Simulation summary

B2 CoFe; SCAN; net moment: 2.4 μB/atom; vs expt.: saturation moment per atom = 2.35 μB (CsCl type (B2), atomically ordered)
ordered Cd₀.₂Zn₀.₈S₀.₂Se₀.₈ (Imm2); Stillinger-Weber (force field); volume: 23 Å³/atom
FeB-type NiY (Pnma); GGA-PBE; lattice constant a: 7.154 Å; lattice constant b: 4.124 Å; lattice constant c: 5.492 Å; density: 6.050 g/cm³; mean distance to the nearest neighbour: 2.702 Å; shortest distance from Y to its first shell of neighbours: 2.885 Å; vs expt.: a = 7.156, b = 4.124, c = 5.515 Å (diffraction, on the paper's own axes)
BiCrMoO₆ (P4₂nm); PBE+U; energy of formation: -2.0 eV/atom
α-MoSi₂ (I4/mmm); revPBE; density of states within about 0.2 eV of the Fermi level: 0.087 states/eV per atom; energy relative to the P6222 structure: -27.04 meV/atom
Cs2O6IBr (Cm), -1% biaxial strain in the (001) plane; GGA-PBEsol; lowest optical phonon at the zone centre (negative if imaginary): 52.44 cm⁻¹; mean electronic relative permittivity: 3.387; long-wavelength refractive index (mean over directions): 1.840
HfS₄Sn, ultrathin sheet; DFT-LDA; ionization energy: 6.6 eV
ordered In₀.₂₅Sc₀.₂₅Al₀.₅N (Cm); GGA-PBEsol; hole mass (harmonic mean over directions): 1.308 m_e
Pd, +0.5% strain applied along the [111] axis; GGA-PBEsol; density of states within about 0.2 eV of the Fermi level: 2.143 states/eV per atom; mean Fermi velocity: 2.949 10⁵ m/s; energy relative to the unstrained cell: 0.187 meV/atom; uniaxial stress, positive in tension: 1.008 GPa
ordered Hf₀.₄Zr₀.₆C (R3̄m), at the lattice parameters of Hf₂Ta₃C₅; r²SCAN; density of states within about 0.2 eV of the Fermi level: 0.124 states/eV per atom
W3MoSe8 (P-6m2); DFT-LDA; theoretical smallest direct gap: 1.093 eV
AlO₆Y₃ (Cm), under +2.25% shear between [100] and [010]; GGA-PBE; theoretical smallest direct gap: 3.341 eV
HfO₃Pb (Amm2); DFT-LDA (remark: doubtful: it includes the strain energy of another functional's geometry); energy of formation: -2.8 eV/atom
S₂Se₂SnW (P6̄m2); rev-vdW-DF2 (remark: without LO-TO splitting); top optical phonon: 403 cm-1
N₃W₂Zr (P3m1); GGA-PBE; theoretical band gap: 0.0 eV
BaSe₂ (I4/mmm); GGA-PBEsol; volume: 32 Å³/atom; vs expt.: BaSe2 (C2/c): volume = 33.10 Å³/atom (diffraction)